First-principles data

Crystal & Space group & observed & Functional & Formation energy from the elements [eV per atom] \\
\hline
aluminum iodide & P2$_{1}$/c & formation enthalpy -313.8 kJ/mol, or -0.8131 eV/atom (298.15 K, evaluated thermochemical table) & GGA-PBE & -0.7 \\
magnesiochromite (magnesium chromite) & - & formation enthalpy -418.54 kcal/mol, or -2.5928 eV/atom (298 K) & PBE0 & -2.6 \\
antimony selenoiodide & Pnma & formation enthalpy -77.31 kJ/mol (powder, 298 K, electromotive force) & r²SCANh & -0.4 \\
Ag1 Rb2 S4 V1 & Fddd & - & vdW-DF3-opt2 & -1.0 \\
chromium(III) sulfate & R-3 & formation enthalpy -2931 kJ/mol (298 K) & vdW-DF-cx & -1.5 \\
alpha-lithium nitride & - & formation enthalpy -164.6 kJ/mol (298 K) & BEEF-vdW & -0.4 \\
cubic perovskite potassium manganese fluoride & - & - & r²SCAN+U & -3.0 \\
praseodymium arsenide & Fm-3m & formation enthalpy -73.4 kcal/mol (NaCl structure) & AM05 & -1.5 \\